## Ruddlesden-Popper Ba2SnO4 in I4/mmm, (001) surface, 13.3 Å film
HSE06@PBE results
ionization energy: 5.01 eV

## W2MoS3Se3 in Cm, sheet, 1 layer
HSE06@PBE results
remark: doubtful
ionization energy: 5.47 eV

## ordered CaCl1.5Br0.5 in P-6m2, (11-20) face, 11.8 Å film
revPBE+D3(BJ) results
ionization energy: 6.17 eV

## Mo2Se3Te in Pmc21, sheet, 1 layer
PBE results
remark: doubtful
ionization energy: 4.92 eV

## WMoS2Se2 in Pm, sheet, 2 layers
PBE+D3(BJ) results
remark: doubtful
ionization energy: 4.42 eV

## As4 Ca3 In2 in Pnnm, (001) face, 4.3 Å film
PBEsol results
ionization energy: 4.45 eV

## Mg2SnO4 in Pbam, (100) surface, 13.0 Å film
PBEsol+D3 results
ionization energy: 6.41 eV

## α-LiBO2, (010) face, 10.9 Å film
PBEsol results
ionization energy: 6.44 eV

## Hg6 Se1 Te5 in Cm, (010) face, 6.8 Å film
LDA results
ionization energy: 5.15 eV

## rutile GeO2, (101) face, 7.3 Å film
HSE06@PBE results
ionization energy: 8.72 eV

## CdSnP2 in R3m, (11-20) surface, 4.2 Å film
PBE results
ionization energy: 5.52 eV

## Hf1 S2 in I-42d, (110) face, 5.8 Å film
r²SCAN results
remark: doubtful: the cells may differ in a second way, such as a distortion that only some of them made, so their differences needn't come from the stated change
ionization energy: 6.79 eV

## rhombohedral Bi2Se3 in R-3m, sheet, 1 layer
LDA results
ionization energy: 5.96 eV

## O1 Rb1 Tl1 in P4/nmm, (100) face, 12.7 Å film
HSE06@PBE results
ionization energy: 3.93 eV

## BaSeS in Cc, (010) surface, 7.2 Å film
HSE06@PBE results
ionization energy: 4.35 eV

## C1 Ge1, sheet
PBEsol results
ionization energy: 4.92 eV

## Cl1 P1 Zr1 in P3m1, sheet, 1 layer
LDA results
remark: doubtful
ionization energy: 5.89 eV

## Bi1 Rb3, (0001) film, about 12 Å thick
LDA results
ionization energy: 2.41 eV

## rutile TiO2 in P42/mnm, (100) surface, 7.0 Å film
PBE results
ionization energy: 7.77 eV
lab value: TiO2 (P42/mnm): ionisation energy 7.67 eV (single crystal, (110) face, UPS work function plus XPS valence-band edge)

## Bi1 Cd1 Cl1 O2, V_Cd× in a sheet, 20-atom cell
PBEsol results
ionization energy: 6.72 eV

## GeSiN2O in P21, (100) surface, 14.5 Å film
revPBE results
ionization energy: 6.61 eV

## half-Heusler LiCdAs, (110) face, 8.9 Å film
PBEsol+D3(BJ) results
ionization energy: 4.25 eV

## As1 Ga2 N1 in P3m1, (11-20) face, 7.1 Å film
r2SCAN+rVV10 results
ionization energy: 5.17 eV

## ordered Sn0.75Si0.25S2, V_S× (site 2 of 3) in a sheet, 24-atom cell
PBEsol results
remark: doubtful
ionization energy: 5.76 eV